Computed values

Formula  Space group  Case  Method  Remark  Highest spin moment of any atom [μ_B]  expt.
Mn2PAsS6  Cm, monoclinic  2D sheet, 1L nanosheet  PBE+D2  -  1.909  -
manganese mercury sulfide (Mn2HgS3)  Imm2, orthorhombic  (100)-oriented surface, 6.1 Å thick film  revPBE  -  4.554  -
ReWS3Se  P3m1, trigonal  -  HSE06  -  0.662  -
Na2MoO4  I41/amd  N substituting for O, 1 in 16  r2SCAN  doubtful  0.552  -
manganese vanadium silicide (MnVSi2)  P21, monoclinic  (100)-oriented surface, 4.6 Å thick film  PBEsol  -  0.000  -
iron vanadium oxide (FeVO3)  R3c, rhombohedral  -  HSE03  -  4.236  -
cadmium manganese telluride (Cd3Mn2Te5)  Cm, monoclinic  -  RPBE  -  4.258  -
rhombohedral bismuth ferrite  R3c, rhombohedral  -  r2SCAN+rVV10  -  3.747  ordered moment = 3.9 μB (for Fe, give or take 0.2, including the spin that spreads onto neighbouring oxygen, at 5 K, by inelastic neutron scattering, on a single crystal)
Al2GeSiO7  Cm  F substituting for O (site 5 of 5), 3.57% F  HSE06@PBE  doubtful: differences from other cells or methods may come from unequal k-meshes, smearings or other settings  0.244  -
(111) L12 Pd3Fe surface  -  4.4 Å thick film  PBEsol  -  3.263  -
ordered Hf0.5Zr0.5O2  P21/m, monoclinic  neutral missing Hf atom, cell size N_atoms = 24  PBEsol  doubtful  0.627  -
PbBiFeZrO6  Imm2, orthorhombic  -  BLYP  -  3.568  -
(110) intermetallic TiAu2 surface  I4/mmm, tetragonal  4.8 Å thick film  PBEsol  -  0.001  -
Al13In2GeP12As4  P1, triclinic  -  optB88-vdW  doubtful  0.000  -
Sr2CoMnO5  P4/mmm  -  r2SCAN  -  3.080  -
scandium aluminum nitride (Sc2AlN3)  Immm, orthorhombic  Hg at the Al position, -1.5% (001) biaxial strain ({110} of the parent cubic lattice), 1 out of 5 replaced  HSEsol  -  0.150  -
lithium magnesium vanadium oxide (LiMgVO4)  Cmcm, orthorhombic  neutral antisite Mg on the vanadium sublattice, cell size N_atoms = 28  PBEsol  -  0.625  -
rubidium manganese sulfide (Rb2MnS2)  Ibam, orthorhombic  -  r2SCAN+rVV10  not the ground state  4.218  -
ordered AlP0.5As0.5  R3m, rhombohedral  neutral missing Al atom (next to 1 As and 3 P), cell size N_atoms = 28  LDA  -  0.070  -
iron gallium chloride (FeGaCl6)  R3, rhombohedral  -  LDA  doubtful: the run may have ended in a false, metastable or unconverged electronic or spin state  0.922  -
Bi2VAsO8  C2, monoclinic  neutral antisite vanadium on the Bi sublattice (site 2 of 2), cell size N_atoms = 24  PBE  doubtful  1.814  -
(110) CsCl-type MnPd surface  -  17.4 Å thick film  PBEsol  not the ground state; doubtful: differences from other cells or methods may come from unequal k-meshes, smearings or other settings  3.992  -
Na2MnCl4  Pbam  (010) surface, 18.1 Å film  PBE  -  4.334  -
MnBi2P2I2  R-3m, rhombohedral  2D sheet, 2L  rev-vdW-DF2  -  4.067  -